- CoNbTi4 [P4/mmm, No. 123]: DFT-r2SCAN magnetic moment 0.08 μB/atom
- Fe3Co [Cmmm]: DFT-r2SCAN magnetic moment 2.46 μB/atom [lab value: Fe0.75Co0.25 (alloy, Im-3m): saturation moment per atom = 2.45 μB (magnetization)]
- Ir3Cr2Mg [P4/mmm, No. 123]: DFT-r2SCAN magnetic moment 0.00 μB/atom
- Ni15Fe4W [P4/mmm, No. 123]: DFT-r2SCAN magnetic moment 0.00 μB/atom
- Mo2TiSr3O9 [C2, No. 5]: r²SCAN+U magnetic moment 0.00 μB/atom
- Tl3Co2PaO6 [C2/m]: r²SCAN+U magnetic moment 0.00 μB/atom
- Zr2PuK3Te6 [C2/m, No. 12]: r²SCAN+rVV10 magnetic moment 0.00 μB/atom
- Cu2HgF4 [C2/c]: DFT-r2SCAN magnetic moment 0.24 μB/atom
- Li2SrCoO4 [I-42m]: r²SCAN+U magnetic moment 0.62 μB/atom
- Al8Mn4Sc [I4/mmm, No. 139]: DFT-r2SCAN magnetic moment 0.00 μB/atom
- Pt7Ni4Ti [P-1, No. 2]: DFT-r2SCAN magnetic moment 0.37 μB/atom
- NbZrFeCaO7 [C2/c, No. 15]: r²SCAN+U magnetic moment 0.00 μB/atom
- PuRbGeS3 [P21/m, No. 11]: r²SCAN+rVV10 magnetic moment 0.83 μB/atom
- MoCsF6 [Immm, No. 71]: r²SCAN+U magnetic moment 0.12 μB/atom
- ZnFeO4B [Pmc21, No. 26]: r²SCAN+U magnetic moment 0.00 μB/atom
- Fe7WP12O48 [P1, No. 1]: r²SCAN+U magnetic moment 0.15 μB/atom